First-principles data

Calculations on monoclinic C$_{2}$H$_{8}$NBr (P2$_{1}$/m) with HSE06 yield a computed smallest direct gap of 6.27 eV and a computed band gap with SOC of 6.19 eV.

With HSE06, we obtain for orthorhombic LiZnCl$_{3}$ (Cmc2$_{1}$) a computed smallest direct gap of 5.88 eV and a computed band gap with SOC of 5.86 eV.

With HSE06, we obtain for ilmenite-type zinc metagermanate (R$\bar{3}$) a computed smallest direct gap of 4.61 eV and a computed band gap with SOC of 4.42 eV.

Calculations on triclinic Fe$_{2}$InSnO$_{6}$ (P1) with HSE06 yield a computed smallest direct gap of 1.41 eV and a computed band gap with SOC of 1.31 eV.

With HSE06, we obtain for beta-gallium(II) sulfide a computed smallest direct gap of 2.76 eV and a computed band gap with SOC of 2.33 eV. Experimentally, it has a smallest direct gap of 2.92 eV (modulated reflectance at room temperature) and a band gap of 2.58 eV (2H beta layered hexagonal, 300 K, optical absorption).

Calculations on monoclinic LiAgBr$_{4}$ (C2/c) with HSE06 yield a computed smallest direct gap of 1.35 eV and a computed band gap with SOC of 1.05 eV.

Calculations on monoclinic TlSrMnBr$_{5}$ (C2/c) with HSE06 yield a computed smallest direct gap of 4.98 eV and a computed band gap with SOC of 4.57 eV.

With HSE06, we obtain for ferrobustamite (Ca$_{5}$FeSi$_{6}$O$_{18}$) a computed smallest direct gap of 4.06 eV.

With r2SCAN+rVV10, we obtain for orthorhombic RbI$_{2}$Br (Pnma) a computed smallest direct gap of 2.17 eV and a computed band gap with SOC of 1.93 eV.

With HSE06, we obtain for trigonal BaMnV$_{2}$O$_{8}$ (P$\bar{3}$) a computed smallest direct gap of 3.77 eV.

With r²SCAN, we obtain for monoclinic AgMg(SeO$_{3}$)$_{2}$ (C2/m) a computed smallest direct gap of 0.89 eV.

Calculations on orthorhombic RbNaTiS$_{3}$ (Cmcm) with r2SCAN+rVV10 yield a computed smallest direct gap of 1.64 eV.

Calculations on tetragonal Fr$_{2}$GeCl$_{4}$ (I4/mmm) with r2SCAN+rVV10 yield a computed smallest direct gap of 1.71 eV, a computed band gap with SOC of 1.65 eV and a computed SOC-corrected minimum direct gap of 1.65 eV.

Calculations on rhombohedral Ac$_{3}$CmZr$_{4}$O$_{14}$ (R$\bar{3}$m) with HSE06 yield a computed smallest direct gap of 5.09 eV and a computed band gap with SOC of 4.65 eV.

Calculations on NaPd(SO4)2 (C2/m) with HSE06 yield a computed smallest direct gap of 2.07 eV.

Calculations on triclinic RbPBr$_{3}$ (P$\bar{1}$) with HSE06 yield a computed smallest direct gap of 3.47 eV and a computed band gap with SOC of 3.22 eV.

Calculations on tetragonal TiSn$_{2}$O$_{4}$ (P4$_{2}$/mbc) with GW (G0W0 from r2SCAN) yield a computed smallest direct gap of 2.50 eV, a renormalisation factor Z at the valence-band maximum of 0.76, a Z$_{CBM}$ of 0.71, a computed band gap with SOC of 2.46 eV and a computed SOC-corrected minimum direct gap of 2.49 eV. Measurements on TiSn2O4 (P42/mbc) find an optical gap of 1.5 eV (roughly, the onset of the photovoltage, at an unstated temperature, by surface photovoltage spectroscopy, on a powder) and a band gap of 1.5 eV (powder, surface photovoltage spectroscopy).

With HSE06, we obtain for monoclinic K$_{3}$La$_{2}$NdO$_{6}$ (C2/m) (remark: 4f levels left out) a computed smallest direct gap of 5.20 eV.

Calculations on orthorhombic Tl$_{2}$CaInBr$_{5}$ (Cmc2$_{1}$) with r2SCAN+rVV10 yield a computed smallest direct gap of 2.38 eV and a computed band gap with SOC of 2.06 eV.

With HSE06, we obtain for tetragonal copper(II) hexafluorotitanate (I4/mmm) a computed smallest direct gap of 4.34 eV.

Calculations on monoclinic Zn$_{2}$TeS (Cm) with GW (G0W0 from r2SCAN) yield a computed smallest direct gap of 2.39 eV, a renormalisation factor Z at the valence-band maximum of 0.79, a Z$_{CBM}$ of 0.81, a computed band gap with SOC of 2.29 eV and a computed SOC-corrected minimum direct gap of 2.29 eV. As measured, ZnS0.5Te0.5 (alloy) has a band gap of 2.36 eV.

Calculations on monoclinic Hg$_{2}$In$_{2}$ZrCl$_{6}$ (C2/m) with HSE06 yield a computed smallest direct gap of 1.38 eV, a computed band gap with SOC of 1.32 eV and a computed SOC-corrected minimum direct gap of 1.32 eV.

Calculations on orthorhombic InSiAs (Imm2) with HSE06 yield a computed smallest direct gap of 1.24 eV and a computed band gap with SOC of 1.13 eV.

With HSE06, we obtain for C7H7CuNO6 (C2/c) a computed smallest direct gap of 4.21 eV.